| crystal | space group | system | method | remark | result | experiment |
|---|---|---|---|---|---|---|
| HfWCSi | R3m, no. 160 | - | PBEsol | doubtful: the average over energy may be far from the value at the Fermi level itself, and can even change the other way | DOS near EF (about ±0.2 eV) 0.420 states/eV per atom | - |
| C2H6Zn | P21/c | - | HSE06+BSE | - | binding energy of the lowest zero-momentum exciton 1.417 eV; EX (lowest bright state) 4.335 eV; n at 589 nm including e–h interaction 1.852 | - |
| Ti₃Fe₂Pt intermetallic | P4/mmm, no. 123 | - | rSCAN | - | atomic volume 13.6 A^3/atom | - |
| Ba₂AgAu₄Sb₃ (barium silver gold antimonide) | P4̄m2, no. 115 | - | r2SCAN | - | a-axis length 4.849 Å; c-axis length 11.06 Å; mass density 9.809 g/cc; mean nearest-neighbor separation 2.932 Å; minimum first-shell distance around Ag 2.790 Å; first-shell Ag bond distance (max.) 2.790 Å | - |
| C2H5O3Re | P21/c | at 3 GPa | r2SCAN+D3(BJ) | doubtful: two programs disagree under rVV10 | mh* (harmonic average over directions) 3.084 mₑ | - |
| tin monophosphide | P3̄m1, no. 164 | - | BEEF-vdW | doubtful: it relaxed to a cell whose proportions differ from the given one's by over 8% | atomic volume 27.7 A^3/atom | - |
| CdClI | C2/m, no. 12 | - | PBEsol+D3(BJ) | - | formation energy -1.17 eV per atom | - |
| Au7Ag2In2 | C2/m | +1% uniaxial strain along [001] | r2SCAN | - | atomic volume 19.3 A^3/atom | - |
| HfAuSi₂ (hafnium gold silicide) | P4/nmm, no. 129 | - | PBEsol | - | formation energy -0.43 eV per atom | - |
| alpha-PbO2 | Pbcn | -0.8% uniaxial strain along [100] | BEEF-vdW | - | atomic volume 14.6 A^3/atom | unstrained PbO2 (Pbcn): volume 13.49 Å³/atom (diffraction) |
| Sc₆IrCo₅ intermetallic | Cmmm, no. 65 | - | PBEsol+DMFT | - | max. long-lived d moment (PM state) 0.225 μ_B; largest instantaneous d-shell moment m_inst 1.418 μ_B; mass enhancement factor 1.432 | - |
| C₂H₆N₁₀S₂ | P1̄, no. 2 | - | HSE06+D3(BJ) | without LO-TO splitting | ω_max(Γ) 3007 1/cm | - |